Calculated properties

DFT-PBEsol gives CoRhGa2 (space group Fm-3m) a volume of 12.5 Å³ per atom.
DFT-r2SCAN predicts that Hg4N10Zr11 (space group C2/m) has a volume of 14.2 Å³ per atom.
DFT-r2SCAN gives B11 TiAu (space group P4/nmm) a volume of 16.8 Å³ per atom. Measurements on TiAu (Pm-3m) find a volume of 17.23 Å³/atom (diffraction).
r2SCAN+rVV10 gives Cd3Cu8EuGe4Se12Te4 (space group Pm) a volume of 24.3 Å³ per atom.
DFT-r2SCAN gives Hf2Hg (space group I4/mmm) a volume of 21.5 Å³ per atom.
r2SCAN+U predicts that Bi2O6SbY (space group P2/c) has a volume of 17.0 Å³ per atom.
DFT-r2SCAN predicts that CoGe6Mg2 (space group Cmce) has a volume of 18.0 Å³ per atom.
r2SCANh gives CuAl31As31I (space group R3m) a volume of 22.9 Å³ per atom.
DFT-r2SCAN predicts that BaIrSi (space group Cmce) has a volume of 26.4 Å³ per atom.
r2SCAN+rVV10 predicts that Ba20OTe19 (space group Cc) has a volume of 42.8 Å³ per atom.
r2SCAN+U gives Hg3O8V2 (space group P4_332) a volume of 14.1 Å³ per atom.
DFT-r2SCAN predicts that BiO2Y2 (space group Cmce) has a volume of 20.3 Å³ per atom.
r2SCAN+rVV10 predicts that As4Sr3Te3 (space group P2/c) has a volume of 31.6 Å³ per atom.
r2SCAN+rVV10 gives MgCO3 (space group Pnma) a volume of 9.4 Å³ per atom. Experimentally, MgCO3 (R-3c) has a volume of 9.29 Å³/atom (diffraction).
DFT-r2SCAN gives La2O4Rh (space group Cmce) a volume of 14.6 Å³ per atom.
DFT-r2SCAN predicts that AgLi2NbO12Si4 (space group P2_1) has a volume of 11.4 Å³ per atom.